First-principles data

According to HSE06, orthorhombic AgGaO4Zn2 in Ama2, #40 has a median optical transition energy E_med of 7.830 eV.
At the SevenNet-0 (machine-learned potential) level, cubic Cu7Pb in Fm-3m, #225 shows a bulk modulus B0 of 104 GPa.
According to LDA, orthorhombic PdSi2Sr in Cmcm, #63 (remark: doubtful: it includes the strain energy of another functional's geometry) has a formation enthalpy of -0.7 eV atom⁻¹.
At the MACE-MPA-0 (machine-learned potential) level, L12 CrPd3 ((001) in-plane biaxial strain of -0.8%) shows a volume per atom of 15 A^3/atom.
At the WC level, HfSe2 in P63/mmc (remark: doubtful: it includes the strain energy of another functional's geometry) shows a relative energy vs. the Pnma polymorph of -6.35 meV atom⁻¹.
At the LDA level, tetragonal AgHfW in P4/nmm, #129 (constrained to the HfTaAg lattice) shows a density of states N(E) averaged over approximately EF ± 0.2 eV of 0.482 states/eV per atom.
According to TASK, rhombohedral Al3BN5Sc in R3m, #160 has an effective mass of electrons of 3.96 m_e.
According to MACE-MPA-0 (machine-learned potential), orthorhombic AlFeGa in Pmmm, #47 has a formation enthalpy of -0.3 eV atom⁻¹.
At the PBEsol level, monoclinic AsLiOSe in Cm, #8 (remark: doubtful) shows an average ε∞ of 22.99 and a long-wavelength refractive index n∞ averaged over polarisation directions of 4.794.
According to MACE-MPA-0 (machine-learned potential), tetragonal OS2ScY in P4/nmm, #129 has a lowest zone-center optical phonon frequency (negative if imaginary) of 49.75 cm⁻¹.
At the PBEsol level, tetragonal Co4InPt5 in P4/mmm, #123 (remark: doubtful) shows a magnetocrystalline anisotropy energy E_MCA (positive favors an easy axis) of -0.329 meV atom⁻¹ and a Ku of -3.836 MJ/m³.
At the MGGAC level, W2CoAl3 in R-3m (+1.5% biaxial strain in the (0001) plane) shows a calculated band gap Eg of 0.0 eV.
According to PBEsol, orthorhombic AuCu2GaTe4 in Pmm2, #25 has a volume per atom of 27 A^3/atom.
According to PBEsol, rhombohedral BiFeGa2O6 in R3, #146 (constrained to the BiIn2FeO6 lattice) has an elastic stiffness c11 of 74.60 GPa, an elastic stiffness c12 of 45.81 GPa, an elastic stiffness c13 of -50.10 GPa, an elastic stiffness c33 of -256.2 GPa, an elastic stiffness c44 of -2.89 GPa and a largest single-site spin moment (m_max) of 3.754 μB.
According to AM05, cubic Ca3GeO5 in P-43m, #215 (constrained to the Sr3GeO5 lattice) has an effective mass of electrons of 0.40 m_e.
At the rev-vdW-DF2 level, orthorhombic HfO3 in Cmcm, #63 ((010) in-plane biaxial strain of +1%) shows a volume per atom of 12 A^3/atom.
According to PBEsol, tetragonal AgCuHgS4Si in I-4, #82 has a calculated Eg^dir of 0.393 eV.
At the evGW0@r2SCAN level, rhombohedral Ag7F31Zr6 in R-3, #148 (ε_[11-20] = +0.5%, uniaxial) shows a calculated band gap Eg of 6.3 eV.
According to r2SCAN, MnCo3Ga4 in P4/mmm has a density of states N(E) averaged over approximately EF ± 0.2 eV of 0.369 states/eV per atom, a spin polarisation of the electronic states near the Fermi level of -3.21 % and a largest single-site spin moment (m_max) of 2.907 μB.
According to r2SCAN+rVV10, trigonal SSe5Sn2Zr in P3m1, #156 has an effective mass of electrons of 0.44 m_e.
According to PBEsol, hexagonal AsAuC2Ti4 in P-6m2, #187 has a formation enthalpy of -0.8 eV atom⁻¹.
According to SOGGA11-X, cubic Cl6Cs2NaYb in Fm-3m, #225 ((001) in-plane biaxial strain of +1.2%) (remark: 4f levels left out) has a calculated Eg^dir of 8.300 eV.
At the HSE06 level, cubic GaLiPtTi in F-43m, #216 (constrained to the LiZrPtGa lattice) shows a ⟨dNN⟩ of 2.727 Å and an average of the 8 shortest interatomic distances from the Ti site of 2.727 Å.
At the HSE12s level, Co3Au3Sn2 in Pm shows a calculated band gap Eg of 0.0 eV.
According to LDA, C8H10 in Pbca has a volume per atom of 8 A^3/atom. Experiment gives it a volume of 9.77 Å³/atom (150 K, diffraction).
At the r2SCAN+rVV10 level, monoclinic C16H8Br2N2O2 in P21/c, #14 shows a volume per atom of 11 A^3/atom. As measured, it has a volume of 11.51 Å³/atom (298 K, diffraction).
At the PBEsol level, rhombohedral ZnZrO3 (zinc zirconate) in R3c, #161 shows a bulk modulus B0 of 174 GPa.
According to PBEsol+DMFT, tetragonal AgPd2Sb in P4/mmm, #123 has a largest local d moment surviving at long times in the paramagnet of 0.000 μB, a maximum short-time (τ = 0) d-shell moment of 0.642 μB and a mass enhancement m*/m of 1.015.
At the r2SCAN level, orthorhombic CuO2Sr (ε_[010] = -2%, uniaxial) shows a maximum distance from O to its first-shell neighbors of 1.955 Å and an avg. transverse strain εT of 0.798 %.
At the r2SCAN+SOC level, Ti5Mo4 in P-3m1 (+2.4% biaxial strain in the (10-10) plane) shows a density of states N(E) averaged over approximately EF ± 0.2 eV of 1.170 states/eV per atom.
According to r2SCAN+rVV10, triclinic C6H4F8N2O6 in P-1, #2 ((100) in-plane biaxial strain of +1.6%) has an energy relative to the unstrained structure of 0.417 meV atom⁻¹ and an average of the two in-plane principal stresses (tension taken as positive) of 0.403 GPa.
According to MVS, cubic AlCoNiTi in F-43m, #216 (remark: doubtful) has a magnetic moment of 0.5 μB/atom.